Calculated properties

[hybrid DFT (HSE06)] Y2ScInN4 (space group Cmmm, No. 65): calculated band gap = 1.91 eV
[MS2] Na2InSbIBr5 (space group P1, No. 1): calculated band gap = 1.84 eV
[hybrid DFT (HSE06)] Hg3ZnS2Te2 (space group Pmm2), on the lattice of Cd3ZnS2Te2: calculated band gap = 0.27 eV
[DFT (PBEsol)] ZnPtAs (space group F-43m): calculated band gap = 0.00 eV
[r2SCAN0] MoF3 (space group C2/m, No. 12): calculated band gap = 2.04 eV
[HISS] PtTe (space group R-3m, No. 166), -1.6% isotropic strain within the (0001) plane: calculated band gap = 0.00 eV [experimental value: unstrained PtTe (R-3m): band gap = 0 eV (a metal, no gap)]
[hybrid DFT (HSE06)] ZrPbO4 (space group I41/a, No. 88): calculated band gap = 2.98 eV
[N12] PtNi4 (space group I4/m, No. 87), -1.5% [110] uniaxial strain: calculated band gap = 0.00 eV
[hybrid DFT (HSE06)] ordered Na0.5Rb0.5O (space group Imm2, No. 44): calculated band gap = 3.33 eV
[hybrid DFT (HSE06)] Sc2YAl3N6 (space group P3m1): calculated band gap = 1.28 eV
[hybrid DFT (HSE06)] La2GaNiO6 (space group R-3, No. 148) (remark: doubtful: the run may have ended in a false, metastable or unconverged electronic or spin state): calculated band gap = 0.00 eV
[evGW0@r2SCAN] LiY2AuO2Te2 (space group P-4m2, No. 115), +0.8% [100] uniaxial strain: calculated band gap = 1.55 eV